crystal; space group; case; theory; remark; result; experimental value
Si4GeSn3; Cmm2; neutral Sn vacancy (next to 2 Si and 2 Sn), 32-atom cell; DFT (r2SCAN); -; density of states N(E) averaged over approximately E_F ± 0.4 eV 0.204 states/eV per atom; -
K4In4As3P; P1; -; BEEF-vdW; -; hole effective mass (harmonic mean over directions) 0.805 m0; -
TaCu; P4/nmm; (100) surface, 11.1 Å film; vdW-DF3-opt1; -; density of states N(E) averaged over approximately E_F ± 0.2 eV 0.754 states/eV per atom; -
Sr6ZnBi2; P31m; V_Sr⁰ defect (11-fold site), 27-atom simulation cell; optB88-vdW; doubtful: the average over energy may be far from the value at the Fermi level itself, and can even change the other way; density of states N(E) averaged over approximately E_F ± 0.4 eV 0.489 states/eV per atom; -
Fe2Rh8Zn2SnPb3; I4/mmm; -; hybrid DFT (HSE06); -; magnetic moment per atom 0.54 Bohr magnetons per atom; -
NbNi2Zn3; P4/mmm; -; DFT (r2SCAN); -; "lattice parameter a 2.878 Å; lattice parameter c 9.420 Å"; -
CdSnO3; Pnma; -; GW (G0W0@PBE); -; "theoretical widest band gap in the vicinity of the Fermi level 1.990 eV; theoretical highest occupied to lowest unoccupied eigenvalue gap 1.990 eV"; optical gap = 3.0 eV (at an unstated temperature)
Ti4Ir4Si3Ge; Pm; -; DFT (r2SCAN); -; "theoretical density 10.55 g/cm^3; average nearest-neighbor distance 2.484 Å; lattice parameter a 6.270 Å; unit-cell parameter b 3.870 Å; lattice parameter c 7.248 Å; β angle of the conventional unit cell 90.19 deg"; -
Ir2PdSi2; P4/mbm; (100) surface, 10.5 Å film; mBEEF; -; E_vac − E_F 5.24 eV; -
rhombohedral perovskite LaCoO3; -; Y_La defect, 1 out of 8; DFT-PBEsol; -; density of states N(E) averaged over approximately E_F ± 0.4 eV 0.649 states/eV per atom; -
MoCu; P4/mmm; vanadium-for-Mo substitution, 1 out of 16; r2SCAN+rVV10; -; substitution energy E_sub -0.32 eV; -
Co21NiPt2; Immm; -; DFT (r2SCAN); -; average distance from Ni to its 12 nearest neighbors 2.475 Å; -
InGa2AlS6; C2/c; (001) surface, 9.3 Å film; DFT (r2SCAN); -; theoretical direct gap E_g,dir 1.956 eV; -
SnSi5CGe5; Cm; V_Si⁰ defect (site 4 of 5), 36-atom simulation cell; r2SCAN+SOC; -; density of states N(E) averaged over approximately E_F ± 0.4 eV 0.186 states/eV per atom; -
NiAl2; Immm; -; TM; doubtful: it includes the strain energy of another functional's geometry; ΔE_f -0.38 eV/atom; -
MgYAu2; P63/mmc; Pb_Mg defect, 1 out of 8; DFT (r2SCAN); -; substitution energy E_sub 0.64 eV; -
scheelite-type CaMoO4; I41/a; -; DFT-PBEsol; -; "C44 34.03 GPa; Poisson's ratio ν_H in the Hill approximation 0.301; polycrystalline longitudinal sound velocity 5.522 km s⁻¹; polycrystalline transverse sound velocity 2.944 km s⁻¹; Debye characteristic temperature from elastic data 419.1 K"; C44 = 36.9 GPa (single crystal, 293 K), Poisson's ratio = 0.286 (tetragonal, single crystal, 298 K, Hill average of single-crystal constants, adiabatic, ultrasonic pulse), longitudinal speed of sound = 5.634 km/s (293 K, Hill average from single-crystal elastic constants), transverse speed of sound = 3.06 km/s (293 K, Hill average from single-crystal elastic constants), Debye temperature = 432.8 K (298 K, from elastic constants, Hill average from single-crystal elastic constants, ultrasonic pulse)
Mg4Pt2InAl(11-20) slab; P-6m2; film 11.2 angstroms in thickness; DFT-PBEsol; -; E_vac − E_F 4.29 eV; -
In3AlAs2Sb2; Amm2; Hg_In defect (site 2 of 2), 1 out of 12; DFT (r2SCAN); -; substitution energy E_sub 1.19 eV; -
La2Pt3AgSi4; P-4m2; Ge substituting for Si (site 1 of 3), 25% Ge; DFT (r2SCAN); -; "lattice parameter a 4.349 Å; lattice parameter c 9.996 Å; average distance from the dopant site to its 4 nearest neighbors 2.486 Å; ΔV_atom/V_atom 1.562 %"; -
ilmenite-type ZnSiO3; R-3; Fe substituting for Si, 1 in 8; BEEF-vdW; -; "M_tot per cell 1.999 μB; maximum site-projected spin moment 1.727 μB"; -
PdAu3Al; C2/m; -; EAM (force field); -; "arithmetic mean of the Voigt and Reuss shear moduli 30.22 GPa; aggregate Young's modulus Y (VRH) 84.77 GPa; Poisson's ratio ν_H in the Hill approximation 0.402; polycrystalline longitudinal sound velocity 3.566 km s⁻¹; polycrystalline transverse sound velocity 1.441 km s⁻¹; Debye characteristic temperature from elastic data 190.7 K"; -
ScAl2; P6/mmm; -; DFT-PBEsol; -; atomic volume 17.9 A^3/atom; -
TiNbCo2Si2; Cm; -; DFT-PBEsol; -; "density of states N(E) averaged over approximately E_F ± 0.4 eV 0.617 states/eV per atom; formation energy referenced to the R-3m phases of NbCoSi and TiCoSi -5.147 meV per atom"; -
TiSn3S5Se3; Pm; -; PET-OMat-S+D3(BJ) (machine-learned potential); -; ΔE_f -0.65 eV/atom; -
L12 Mn3Sb; Pm-3m; (111) surface, 4.3 Å film; hybrid DFT (HSE06); -; "density of states N(E) averaged over approximately E_F ± 0.2 eV 0.374 states/eV per atom; spin polarization near the Fermi level -77.21 %; maximum site-projected spin moment 4.178 μB"; -
ScAg2InO4; P-3m1; (10-10) surface, 11.2 Å film; DFT (LDA); -; electron affinity 4.96 eV; -
VNi2Zn; P4/mmm; -; DFT (r2SCAN); -; atomic volume 11.6 A^3/atom; -
MnPt5; C2/m; neutral Mn-on-Pt antisite (site 3 of 3), 36-atom cell; DFT (r2SCAN); -; "density of states N(E) averaged over approximately E_F ± 0.4 eV 0.905 states/eV per atom; spin polarization near the Fermi level 2.26 %; M_tot per cell 4.607 μB; maximum site-projected spin moment 4.180 μB"; -
NbW3S5Te3; P3m1; Sb_Te defect (site 1 of 3), 1 out of 12; rev-vdW-DF2; -; density of states N(E) averaged over approximately E_F ± 0.4 eV 0.396 states/eV per atom; -
RuFeP2; Pmc21; P_Ru⁰ defect, 32-atom simulation cell; PBEsol+DMFT; -; "largest persistent d-electron local moment in the paramagnet 0.298 μB; max. instantaneous d moment 1.659 μB"; -
ZnAlNO; Pca21; -; DFT-PBEsol; -; atomic volume 11.1 A^3/atom; -